DFT results

Calculations on orthorhombic potassium metaarsenate [Pbcm, #57] with DFT (r2SCAN) yield a cell volume per atom of 15.1 A^3/atom. Experiment gives KAsO3 (P21/c) a volume of 17.18 Å³/atom (100 K, diffraction). With r2SCAN+rVV10, we obtain for tetragonal Mn3Co2S4Br2 [P-4m2, #115] a cell volume per atom of 22.0 A^3/atom. With r2SCAN+U, we obtain for monoclinic FeFrF3 [C2/c, #15] a cell volume per atom of 19.3 A^3/atom. Calculations on cubic NbAcBa2O6 [Fm-3m, #225] with DFT (r2SCAN) yield a cell volume per atom of 17.2 A^3/atom. With r2SCAN+U, we obtain for MnSbF8 [C2] a cell volume per atom of 13.2 A^3/atom. Calculations on AgVO3 [R-3] with r2SCAN+U yield a cell volume per atom of 11.9 A^3/atom. As measured, AgVO3 (C2/c) has a volume of 14.08 Å³/atom (diffraction). Calculations on monoclinic cupric chloride [C2/c, #15] with DFT (r2SCAN) yield a cell volume per atom of 22.2 A^3/atom. Experiment gives CuCl2 (C2/m) a volume of 21.92 Å³/atom (diffraction). With DFT (r2SCAN), we obtain for trigonal Be2NaH5 [P321, #150] a cell volume per atom of 9.4 A^3/atom. With DFT (PBE), we obtain for orthorhombic Cs2As3 [Fmmm, #69] a cell volume per atom of 42.0 A^3/atom. Calculations on tetragonal Al2Ga2Sm [I4/mmm, #139] with DFT (r2SCAN) yield a cell volume per atom of 19.2 A^3/atom. With DFT (r2SCAN), we obtain for tetragonal Fe3Sr2Ba2O8 [I4/mmm, #139] a cell volume per atom of 14.5 A^3/atom. Calculations on Co3InN [Pm-3m] with r2SCAN+rVV10 yield a cell volume per atom of 11.1 A^3/atom. With optB86b-vdW, we obtain for hexagonal CuKSe [P6_3/mmc, #194] a cell volume per atom of 24.0 A^3/atom. Experiment gives CuKSe (P63/mmc) a volume of 24.06 Å³/atom (diffraction). With DFT (PBEsol), we obtain for La4I9Br3 [P1] a cell volume per atom of 36.1 A^3/atom. Calculations on tetragonal CoFeCrGe [I-4m2, #119] with DFT (r2SCAN) yield a cell volume per atom of 11.8 A^3/atom. Calculations on monoclinic BeCaPN3 [Cc, #9] with DFT (r2SCAN) yield a cell volume per atom of 10.1 A^3/atom. With DFT (PBE), we obtain for tetragonal Ru2MgP2 [I4/mmm, #139] a cell volume per atom of 15.1 A^3/atom. With DFT (r2SCAN), we obtain for hexagonal Fe8ZrYB2 [P6/mmm, #191] a cell volume per atom of 12.7 A^3/atom. With DFT (r2SCAN), we obtain for Ti3Nb3Ga2B [P-62m] (no spin) a cell volume per atom of 15.8 A^3/atom. Calculations on monoclinic cesium diuranate [C2/m, #12] with r2SCAN+U yield a cell volume per atom of 19.9 A^3/atom. Calculations on ZrF3 [P63/mcm] with r2SCAN+rVV10 yield a cell volume per atom of 14.3 A^3/atom. Calculations on ScNbNi2Sn2 [R3m] with DFT (r2SCAN) yield a cell volume per atom of 18.2 A^3/atom. Calculations on DyLuS3 [R32] with r2SCAN+rVV10 yield a cell volume per atom of 24.3 A^3/atom. Calculations on Li4SiO4 [P-43m] with DFT (r2SCAN) yield a cell volume per atom of 8.5 A^3/atom. With r2SCAN+rVV10, we obtain for Pb2PtI6 [P21/c] a cell volume per atom of 36.7 A^3/atom. With DFT (r2SCAN), we obtain for cubic Pt3LiO4 [P-43n, #218] (NSP calculation) a cell volume per atom of 11.2 A^3/atom. Calculations on triclinic KDP [P1, #1] with r2SCAN+rVV10 yield a cell volume per atom of 12.8 A^3/atom. Experimentally, KH2PO4 (Fdd2) has a volume of 11.85 Å³/atom (diffraction). With hybrid DFT (HSE06), we obtain for elpasolite LuNaCs2F6 a cell volume per atom of 18.6 A^3/atom. Calculations on 3R-calcium disilicide [R-3m, #166] with DFT (r2SCAN) yield a cell volume per atom of 22.4 A^3/atom. Experimentally, CaSi2 (P-3m1) has a volume of 22.25 Å³/atom (diffraction). With r2SCANh, we obtain for orthorhombic BiCaO2I [Cmcm, #63] a cell volume per atom of 21.6 A^3/atom. Calculations on beta-copper tetraborate with DFT (r2SCAN) yield a cell volume per atom of 7.4 A^3/atom. Calculations on Zr2Fe3Si4 [Cmce] (no spin) with DFT (r2SCAN) yield a cell volume per atom of 13.4 A^3/atom.